First-principles data

ordered Mg0.8Zn0.2Te in R3m | DFT (r2SCAN) | lowest optical phonon at the zone centre (negative if imaginary) 25.90 cm⁻¹ | mean electronic relative permittivity 5.488 | long-wavelength refractive index (mean over directions) 2.343 | birefringence (extraordinary less ordinary index) -0.041
AsBGaN in P-6m2, (0001) biaxial strain, ε = +1% | B3PW91 | calculated smallest direct gap 1.081 eV
MoVZr2 in Fm-3m | BEEF-vdW (remark: not the ground state) | lowest optical phonon at the zone centre (negative if imaginary) 133.9 cm⁻¹
Rb2SeCl4IBr in I4mm | SCAN+rVV10 | volume 30.4 Å³/atom
AlGaSTe in P3m1 | PET-OMAD-S+D3(BJ) (machine-learned potential) | volume 23.9 Å³/atom
Mg6ZrTe8 in Fm-3m | DFT (r2SCAN) (remark: without LO-TO splitting) | highest zone-center phonon 276 cm-1
zinc-blende MgSe in F-43m | SOGGA11 (remark: doubtful: the cells may be in different spin or electronic states, so their differences needn't come from the stated change) | calculated smallest direct gap 3.025 eV [expt.: band gap = 4.05 eV (zinc blende, 300 K)]
LaHS2 in P21/m, -3% uniaxial strain along [100], other dimensions held | hybrid DFT (HSE06) | lowest optical phonon at the zone centre (negative if imaginary) 68.50 cm⁻¹
Au2GaY3 in P4/mmm, uniaxial [100] strain of +1.5%, laterally clamped | HSE12s+SOC | calculated band gap 0.00 eV
IrLiSiZr in F-43m | hybrid DFT (HSE06) | volume 14.6 Å³/atom
Bi2O2Te in I4/mmm | DFT (r2SCAN) | density 9.409 g/cm³ | mean distance to the nearest neighbour 2.564 Å | lattice constant a 3.993 Å | lattice constant c 12.79 Å | mean distance from the Bi site to its 4 nearest neighbours 2.345 Å [expt.: a = 3.98, c = 12.7 Å (tetragonal layered)]
AuAs in Imma | DFT (PBEsol) | shear modulus (Hill average) 29.04 GPa | Young's modulus (Hill average) 78.69 GPa | Poisson's ratio (Hill average) 0.355 | longitudinal speed of sound in a polycrystal 3.361 km/s | transverse speed of sound in a polycrystal 1.593 km/s | elastic Debye temperature 197.5 K
Rb2AsCl5 in I4mm | MACE-MPA-0 (machine-learned potential) | formation energy -1.49 eV/atom
Cd2CsP2Rb in P4mm, (001) plane strained biaxially by +1.6%, remaining dimensions unchanged | PBEsol0+SOC | calculated smallest direct gap 1.759 eV | energy relative to the unstrained cell 3.611 meV/atom | mean in-plane stress, positive in tension 1.246 GPa
AgCaLaMg in F-43m | DFT (PBEsol) | volume 27.3 Å³/atom
BiTeF in P63mc | DFT (PBEsol) | static dielectric constant 32.0
AgAu3Hf2 in P4mm | DFT (r2SCAN) | lowest optical phonon at the zone centre (negative if imaginary) 47.56 cm⁻¹
AsBaO6Rh in P312 | SOGGA | magnetic moment 0.22 μB/atom
D019 Ni3Sn, +2.4% uniaxial deformation along [1-100] | vdW-DF-cx | density of states within about 0.2 eV of the Fermi level 0.612 states/eV per atom
MoNb in Fd-3m | PET-OMAD-S (machine-learned potential) | bulk modulus 203 GPa
S3TeWZr in P3m1 | vdW-DF2 | density of states within about 0.2 eV of the Fermi level 0.482 states/eV per atom | shear modulus (Hill average) 14.05 GPa | Young's modulus (Hill average) 36.43 GPa | elastic constant C11 85.44 GPa | elastic constant C12 23.32 GPa | elastic constant C13 11.87 GPa
ordered Sn0.25Si0.25Ge0.5 in P3m1, +4.5% uniaxial deformation along [1-100] | DFT (PBEsol) (remark: doubtful: differences from other cells or methods may come from unequal k-meshes, smearings or other settings) | lowest optical phonon at the zone centre (negative if imaginary) 32.15 cm⁻¹
Al4GaN2P3 in I-4m2, (001) biaxial strain, ε = -0.8% | hybrid DFT (HSE06) | calculated smallest direct gap 0.486 eV | energy relative to the unstrained cell 1.098 meV/atom | mean in-plane stress, positive in tension -1.413 GPa
Y4Se3OF4 in I4mm | DFT (r2SCAN) | density 5.393 g/cm³ | mean distance to the nearest neighbour 2.396 Å | lattice constant a 5.445 Å | lattice constant c 14.22 Å | mean distance from O to its 5 nearest neighbours 2.621 Å | mean distance from Se to its 5 nearest neighbours 2.944 Å
GeNi2Sr in P63/mmc | DFT (r2SCAN) | volume 19.0 Å³/atom
Mo2PSi in Pmn21 | PET-MAD-S 1.6 (machine-learned potential) | lowest optical phonon at the zone centre (negative if imaginary) 156.5 cm⁻¹
In2N3Sc in Imm2 | DFT (PBEsol) (remark: doubtful) | mean electronic relative permittivity 7.202 | long-wavelength refractive index (mean over directions) 2.684
BaMnRhP2 in I-4m2 | MACE-MPA-0 (machine-learned potential) | elastic constant C44 33.51 GPa | Poisson's ratio (Hill average) 0.255 | longitudinal speed of sound in a polycrystal 4.339 km/s | transverse speed of sound in a polycrystal 2.488 km/s | elastic Debye temperature 303.6 K
Ir5Ru in Cmmm, (001) plane strained biaxially by +3%, remaining dimensions unchanged | DFT (PBEsol) | density of states within about 0.2 eV of the Fermi level 0.953 states/eV per atom | energy relative to the unstrained cell 63.27 meV/atom | mean in-plane stress, positive in tension 22.36 GPa
magnetite (Fe3O4) in Fd-3m, -1.5% uniaxial deformation along [001] | DFT (PBEsol) (remark: doubtful) | volume 9.3 Å³/atom [expt.: unstrained Fe3O4 (Fd-3m): volume = 10.57 Å³/atom (diffraction)]
Cu2MgSr in R3m | DFT (PBEsol) | lowest optical phonon at the zone centre (negative if imaginary) 83.46 cm⁻¹ | resistivity from phonons at 300 K (in the basal plane) 10.96 μΩ cm | resistivity from phonons at 300 K (along c) 23.17 μΩ cm | electron-phonon coupling constant λ 0.324 | electrons' mean free path at 300 K 11.73 nm
FSeZn in C2 | DFT (PBEsol) (remark: without LO-TO splitting) | highest zone-center phonon 493 cm-1